Calculated properties

Within PBE0-D3(BJ)//ωB97X-D3(BJ), the gas-phase dissociative electron attachment e⁻ + nPrNH2 → C2H5⁻ + CH2NH2 (parent molecule: propylamine) (remark: not checked against measurements) is found to have a thermodynamic threshold energy at 0 K of 3.66 eV.

Within B3LYP-D4/C-PCM, the second transition state in the aqueous cleavage of the Si-O bond of SiF3-OPO(OH)2 (a cluster model of phosphosilicate glass) by water (3 further explicit waters, in pure water, associative path; at this point: H transfer) is found to have a length of the Si–O bond to the leaving group of 1.656 Å and a modulus of the imaginary frequency ωi of 543 1/cm.

Within HSE06-D3(BJ)//r2SCAN+rVV10, α-cristobalite SiO2(101) with 4.9 OCH3 per nm² (1.63 nm² cell) is found to have a vacuum-aligned highest occupied level of the slab of -7.58 eV and a conduction band minimum of the slab relative to vacuum of -0.55 eV.

gaseous ReO2F3 (name: trifluorodioxorhenium) was studied in ωB97M-V//ωB97X-D3(BJ), where its change in cation energy upon geometry optimization from the neutral structure equals -0.72 eV and its energy of the optimised anion relative to the vertically formed anion equals -0.54 eV.

An O atom (bonded to 2 In, 1 Ga and 1 Zn; 3.22 Å from the defect) at an O vacancy holding two H (charge +2; as one H on metal and a hydroxyl; the missing O was bonded to 3 In and 1 Zn; nearest metals In at 1.8 Å, Zn at 2.0 Å, In at 2.4 Å, In at 2.6 Å and Ga at 3.5 Å) in amorphous-phase InGaZnO4 was studied in DFT (r2SCAN) (remark: not checked against measurements; a learned potential made the glass; includes a lasting rearrangement of the glass; without the cell's charged background, about 0.2 eV higher per unit of positive charge; with the core hole its sign may differ), where its initial-state ΔBE(O 1s) vs. the O mean in the defect-free film equals 0.17 eV and its initial-state oxygen 1s core-electron binding energy minus that of the same atom without the defect equals 0.10 eV.

Within r2SCAN+rVV10, the band of the Si-Si stretch of SiH3 bonded to Si (mixed with the motion of the slab's own bonds; 2 modes per cell) at the reacting site after the step Si2H6(g) → SiH3* + SiH3* (at the two atoms of one dimer (bare Si and bare Si)) on otherwise hydrogen-saturated 2×1 silicon (001) surface (lateral cell size 2.4 nm²) (remark: not checked against measurements; this method's intensities are noisy on Si and Ge, and weak ones by twofold or more; the product may have lower forms) is found to have a surface-normal component of the infrared intensity per cell of 0.0 km/mol.

Within hybrid DFT (HSE06), a Si dangling bond (backed by three Si, a model of the Pb1 centre) with added F near the interface of nitrided SiO2 on Si(001) (0.6 Å into the Si from interface 2) (remark: one site in one model; the site was built around H, so may be tight; a lower structure may be missing; not checked against measurements) is found to have an E(products) − E(reactants) for passivation by atom exchange with molecular F2, with εF at silicon midgap of -4.91 eV and an energy of passivation by HF with elimination of 1/2 H2 (EF midway between the Si VBM and CBM, negative if exothermic) of -2.00 eV.

Within RPBE-D3//r2SCAN+rVV10, HfCl4 adsorbate on hydroxylated monoclinic HfO2(-111) with surface densities of 2.3 nm⁻² terminal OH, 2.3 nm⁻² bridging OH and 2.3 nm⁻² H2O (undissociated, 0.76 molecules/nm²) (remark: not checked against measurements; a bond of the surface opens) is found to have an energy of adsorption, negative when adsorption is favorable of -1.99 eV.

Within DFT (r2SCAN), a Ga atom (bonded to 4 O; 3.93 Å from the defect) at interstitial H (charge -1; as H on metal; nearest metals Zn at 1.8 Å, In at 1.8 Å, Ga at 2.6 Å, Zn at 2.9 Å and Zn at 3.0 Å) in amorphous multicomponent oxide with In, Ga and Zn cations in a mole ratio of 1:3:2 (remark: not checked against measurements; a learned potential made the glass; usually not the lowest form at this charge; without the cell's charged background, about 0.2 eV higher per unit of positive charge; with the core hole its sign may differ) is found to have an initial-state ΔBE(Ga 1s) vs. the Ga mean in the defect-free film of -0.07 eV and an initial-state gallium 1s core-electron binding energy minus that of the same atom without the defect of 0.03 eV.

An O atom (bonded to 3 In; 2.57 Å from the defect) at an O vacancy (charge +2; the missing O was bonded to 4 In; nearest metals In at 2.1 Å, In at 2.2 Å, In at 2.3 Å, In at 2.7 Å and In at 3.5 Å) in amorphous-phase In2O3 was studied in DFT (r2SCAN) (remark: such values missed their lab check; a learned potential made the glass; the structure isn't a minimum in HSE06; includes a lasting rearrangement of the glass), where its C_Q(¹⁷O) equals 6.12 MHz and its electric field gradient asymmetry parameter equals 0.24.

Within DFT (r2SCAN), BaAuSn3 (I4mm) is found to have a lattice parameter along the a axis of 5.059 Å and a c-axis lattice parameter of 11.183 Å. Experimentally, it has a = 4.997, c = 11.111 Å (293 K, diffraction).

BaTiO3 crystallized in a perovskite lattice ((001) film, -3% epitaxial strain, P4mm structure, pseudocubic cell with a ≤ b) was studied in DFT-LDA (remark: the same calculation in PBEsol on the r2SCAN+rVV10 structure missed its lab check), where its high-frequency dielectric constant along a equals 6.35, its optical dielectric constant along the b axis equals 6.35 and its optical permittivity ε∞ along c equals 5.42.

Sb_Zr in monoclinic ZrO2 (charge -1, atom: Sb with 7 O at 2.04 to 2.60 Å, part of the defect) was studied in r2SCAN ΔSCF (remark: such values missed their lab check, which had only other elements), where its Sb 3d core-level binding energy shift relative to substitutional Sb on the Zr site in charge state +1 equals -1.87 eV, its initial-state contribution to the Sb 3d core-level shift relative to substitutional Sb on the Zr site in charge state +1 equals -1.98 eV and its final-state component of the Sb 3d CLS (vs. Sb_Zr with q = +1) equals 0.11 eV.

HfCl4 adsorbed on a full inhibitor layer of benzenethiol (bound by PhSH + NH2* → C6H5S* + NH3; 3.4 per nm²), less one molecule per cell, on amorphous Si3N4 with 4.3×10¹⁴ cm⁻² NH2 and 4.3×10¹⁴ cm⁻² NH (10 Pa gas pressure, 1.16 nm² cell) was studied in transition-state theory on HSE06-D3(BJ)//r2SCAN+rVV10 (remark: not checked against measurements; one patch of a glass that a learned potential made; the slab has a lower form; with estimated vibrations), where its log10 of the equilibrium fractional coverage by the intact molecule at 250 °C, ignoring reactions equals -0.2.

the gas-phase dissociative ionization e⁻ + SeH(SMe) → SeH + SMe⁺ + 2 e⁻ was studied in r2SCAN-D4//ωB97X-D3(BJ) (remark: not checked against measurements), where its thermodynamic threshold energy at 0 K equals 11.39 eV.

the product adduct in the gas-phase ligand-exchange reaction of GeCl4 with Al(C2H5)3 to give GeCl3CH2CH3 and Al(C2H5)2Cl (singlet spin state) was studied in PBE0-D3(BJ)//ωB97X-D3(BJ) (remark: not checked against measurements), where its relative enthalpy at 298 K (vs. separated reactants) equals -181.6 kJ/mol.

Within HSE06 on r2SCAN geometries, an O atom (bonded to 1 In, 1 Ga and 2 Zn; 3.15 Å from the defect) at interstitial H (charge +1; as a hydroxyl; nearest metals Ga at 2.3 Å, Zn at 2.5 Å, Zn at 2.9 Å, In at 3.0 Å and In at 3.1 Å) in amorphous multicomponent oxide with In, Ga and Zn cations in a mole ratio of 2:2:1 (remark: such values missed their lab check; a learned potential made the glass) is found to have a C_Q(¹⁷O) of 1.27 MHz.

the removal of one fluorine atom from an isolated CF2ClCF2Cl molecule to leave CF2ClCFCl (parent molecule: 1,2-dichlorotetrafluoroethane) was studied in r2SCAN-D4//ωB97X-D3(BJ) (remark: not checked against measurements), where its BDE(0 K) equals 4.76 eV.

Within DFT (PBEsol), titanium at the [1-10] tilt Σ3 (111) symmetric coincidence-site-lattice grain boundary in BCC Mo (one segregated atom for every 0.69 nm² of boundary) (remark: only its sign in r2SCAN was checked against measurements) is found to have a Rice-Wang change in work of separation per solute atom, solute at its most stable site on either fracture surface (negative if embrittling) of -0.24 eV.

a wurtzite Al0.67Sc0.33N(0001) capacitor with short-circuited Mo(110) electrodes (8 cation planes thick, ordered alloy with zigzag chains of the rarer cation, bcc Mo strained to fit the film, abrupt single-domain model, with 1 N added for each outermost cation at its top interface, polarized away from the top interface, at the interface that the polarization points toward) was studied in r2SCAN+rVV10 (remark: not checked against measurements; an electrode reconstructed), where its interfacial N–Mo contact density (N in the film, Mo in the electrode) equals 1.2 per nm², its closest N(film)···Mo(electrode) contact equals 2.62 Å, its average length of interfacial contacts between N atoms of the film and Mo atoms of the electrode equals 2.62 Å, its interfacial Al–Mo contact density (Al in the film, Mo in the electrode) equals 16.9 per nm², its closest Al(film)···Mo(electrode) contact equals 2.76 Å and its average length of interfacial contacts between Al atoms of the film and Mo atoms of the electrode equals 2.95 Å.

Within DFT-LDA, NaCl-type AlN with 8.33% Ca and 8.33% Ge substitution on the cation sublattice (no applied stress, one SQS realization with cell contents Al40Ca4Ge4N48) (remark: not checked against measurements) is found to have a unit-cell edge length a of 4.098 Å.

Within scalar-relativistic Hartree-Fock, an isolated pair of neutral P and Ar atoms (lowest electronic state found, relative to the separate atoms) (remark: not checked against measurements) is found to have an energy relative to the separated atoms at R = 0.45 Å of 909.0 eV, an energy relative to the separated atoms at R = 0.5 Å of 678.9 eV, an energy relative to the separated atoms at R = 0.6 Å of 409.0 eV, an energy relative to the separated atoms at R = 0.7 Å of 267.7 eV, an energy relative to the separated atoms at R = 0.8 Å of 184.5 eV and an energy relative to the separated atoms at R = 0.9 Å of 127.8 eV.

Within harmonic transition-state theory on rev-vdW-DF2, the elementary step Al(CH3)2ClF* + * → Al(CH3)2F* + Cl* on RuAl(100) with Al termination (remark: this method missed its lab check on barriers) is found to have a log10 k_fwd (s⁻¹) at 200 °C of 10.4, a log10 k_fwd (s⁻¹) at 300 °C of 10.5, a log10 k_fwd (s⁻¹) at 400 °C of 10.6 and a log10 of the reverse reaction rate per site in s⁻¹ at unit coverages and 300 °C of 11.1.

ring-C6 adsorbed on Ru/Si-terminated CsCl-type RuSi(110) (ring-C6: a ring of bare carbon atoms) was studied in rev-vdW-DF2 (remark: the surface itself rearranges), where its sum of net atomic Bader charges over the adsorbate equals -3.38 e, its adsorption-induced work function shift Δφ for a surface area of 0.97 nm² per adsorbate equals -0.35 eV and its highest adsorbate normal-mode frequency (harmonic approximation) equals 1223 1/cm.

Within B2GP-PLYP-D3(BJ)//ωB97X-D3(BJ), the gas-phase dissociative electron attachment e⁻ + Ru(acac)(CO)2 → Ru(CO)2⁻ + acac (acac: acetylacetonato) (remark: not checked against measurements) is found to have a thermodynamic threshold energy at 0 K of 2.95 eV.

Within RPBE on rescaled rev-vdW-DF2 geometries, Mo in place of one Si atom 4.4 Å below the Co/Si-terminated CoSi(100) surface (remark: the same calculation in rev-vdW-DF2 missed its lab check on pure metals; the clean slab may be magnetic) is found to have a ΔE_sub (Mo from Mo(s), Si to Si(s)) of 2.00 eV.

wurtzite ZnO with 8.33% Li and 8.33% B on the cation sublattice (no applied stress, one SQS realization with cell contents Zn40Li4B4O48) was studied in DFT (r2SCAN) (remark: the same calculation in r2SCAN+rVV10 missed its lab check), where its optical dielectric constant normal to the c-axis equals 3.94 and its ε∞ (E ∥ c) equals 4.03.

Within rev-vdW-DF2//r2SCAN+rVV10, an inhibitor layer of aniline (bound by aniline → aniline*) on pristine Pt(111) (lateral cell area: 1.67 nm²) (remark: r2SCAN+rVV10 missed its lab check on layers' densities and losses) is found to have a reaction energy per molecule for raising the grafting density from 0 to 0.6 nm⁻² of -2.37 eV, a reaction energy per molecule for raising the grafting density from 0.6 to 1.2 nm⁻² of -1.89 eV, a reaction energy per molecule for raising the grafting density from 1.2 to 1.8 nm⁻² of -1.42 eV and a reaction energy per molecule for raising the grafting density from 1.8 to 2.4 nm⁻² of 0.13 eV.

wurtzite ZnO alloyed with Cd at 50% of the cation sites (no applied stress, one SQS realization with cell contents Zn24Cd24O48) was studied in HSE06 on r2SCAN+rVV10 geometries (remark: this method missed its lab check), where its calculated energy band gap (counting any defect levels) equals 1.6 eV.

Within r2SCAN + a Boltzmann size-effect model, rock-salt SnP (Fm-3m) ((111) top surface, current along [10-1], single crystal with fully diffuse surfaces) (remark: not checked against measurements; its bulk resistivity comes from a calculation that missed its lab check) is found to have an electrical resistivity as a 5 nm thin film at 295 K of 21.1 micro-ohm cm, an electrical resistivity as a 10 nm thin film at 295 K of 15.0 micro-ohm cm and an electrical resistivity as a 20 nm thin film at 295 K of 11.8 micro-ohm cm.

Within hybrid DFT (HSE06), Cu on Sc's site in cubic Sc2O3 (Ia-3) (on the 8a site with 6 O neighbours at a mean 2.12 Å) (remark: this method missed its lab check on levels) is found to have a ZPL position for hole capture by a center of charge -2 of 3.92 eV, a lattice relaxation energy for hole capture by the -2 charge state of 1.75 eV, a mean phonon energy of the q → q + 1 hole-capture transition with q = -2 of 47 meV, a Huang–Rhys factor S (lower bound, hole capture, q = -2) of 37.0, a classical activation energy for non-radiative capture of a hole by the defect with charge -2 of 0.67 eV and a luminescence peak if a centre of charge -2 captures a hole radiatively of 2.17 eV.

Within r2SCAN+rVV10, the reaction Si2H6(g) → SiH3* + SiH3* (dissociative adsorption; SiH3 goes to the Si atom and SiH3 to the Sn atom) at the two atoms of one dimer (bare Si and bare Sn) on otherwise H-covered Si(001)-2×1 (2.36 nm² cell) is found to have a TS distance between the two Si atoms that become bonded of 2.92 Å, a R(Si-Sn) in the transition-state geometry, new bond of 3.56 Å, a transition-state interatomic distance of the Si–Si bond broken in the reaction of 2.42 Å and a lower bound on the size of the imaginary frequency along the reaction coordinate at the TS of 113 1/cm.